Simulation summary

1. tetragonal NaInSnSe4 (space group I-4): hybrid DFT (HSE06) highest Γ-point phonon frequency without LO–TO splitting (HSE06) 245 1/cm, HSE06 differential Raman cross section per unit volume of the most intense peak above 50 cm⁻¹ 1156.9 10⁻⁹ per cm and steradian, HSE06 differential Raman cross section per unit volume summed over all non-LO lines above 50 cm⁻¹ 2291.4 10⁻⁹ per cm and steradian, fraction of the total integrated Raman intensity in the strongest peak (HSE06) 50 %, frequency of the highest-intensity Raman-active mode at the HSE06 level 155 1/cm
2. Mg2GaSbO6 (space group R3): AMSET without the carriers' screening of phonons (r2SCAN's bands fitted to HSE06's, with spin-orbit coupling) μe (AMSET, 900 K) 12 cm2/V·s, (S²σ)_max (n-type, T = 900 K, AMSET) 2.3 μW/(cm K²), AMSET-predicted Seebeck coefficient α at 900 K for 10¹⁹ cm⁻³ electron doping -283 uV/K, ZT at optimal n-type doping (T = 900 K, assumed κL) 0.17, AMSET-calculated n-type mobility at 900 K along the axis with the second-highest mobility 12 cm2/V·s, Fröhlich scattering rate for electrons in the pristine material at 900 K 364.8 per ps
3. trigonal BaCa2O3 (space group P-3m1): a fit to the RPA's screening (on r2SCAN's bands) range-separation parameter μ 1.40 Å⁻¹
4. tetragonal SrLa2Se4 (space group I-42d), (112)-oriented surface: DFT (r2SCAN) surface energy σ 0.64 J/m²
5. 3R-copper gallium oxide: AMSET without the carriers' screening of phonons (r2SCAN's bands fitted to HSE06's, with spin-orbit coupling) Fröhlich scattering fraction for holes in the impurity-free crystal at 600 K 82 %, ratio of the maximum p-type power factor along the best axis to the worst-axis power factor at the same carrier concentration (AMSET, 600 K) 4.5, maximum p-type power factor along the best axis at 600 K from AMSET 21.7 μW/(cm K²), p-type conductivity at p = 10¹⁹ cm⁻³ and 600 K (AMSET) 4 S/cm, hole mobility at p = 10¹⁹ cm⁻³ and 600 K (AMSET) 3 cm2/V·s
6. Ca3(PO4)2 (space group R-3m): HSE06, on the structure from r2SCAN, of the electrons alone, at long wavelengths Δn (HSE06) 0.020, refractive index from the HSE06 hybrid functional 1.712 [experiment: refractive index 1.706 (at 589 nm, along c, immersion method); Ca3(PO4)2 (α, P21/c): size of the birefringence 0.003]
7. Sr-hardystonite (strontium zinc silicate): hybrid DFT (HSE06) theoretical smallest direct gap 6.24 eV
8. AgCuMgSiS4 (space group Pc): HISS theoretical Eg (HISS) 3.46 eV, theoretical Eg^dir − Eg (HISS) 0.00 eV
9. CsYO2 (space group P63/mmc): r2SCANh theoretical band gap 4.11 eV
10. monoclinic Ti2Mo2C3 (space group C2/m): DFT (r2SCAN) density 6.78 g/cc, formation energy with respect to competing phases 35 meV/atom, cohesive energy of the solid 6.83 eV/atom, Fermi-level density of states 0.35 per eV per atom
11. Bi3Te2S2 (space group C2/m): r2SCAN+rVV10 signed spin polarisation of the current (majority +, minority −) 0.00 %, rms group velocity of electrons at the Fermi energy 5.00 10⁵ m/s, smallest principal value of the plasma frequency tensor 1.92 eV, product of bulk resistivity and electron mean free path 29.8 10⁻¹⁶ Ω m², ρ × λ (best axis) 22.5 10⁻¹⁶ Ω m², resistivity times electron mean free path along the axis where the product is largest 60.8 10⁻¹⁶ Ω m²
12. pre-perovskite lead titanate (space group I4/m): DFT (r2SCAN) average volume per atom 14.7 A^3/atom [experiment: volume 14.65 Å³/atom (293 K, diffraction)]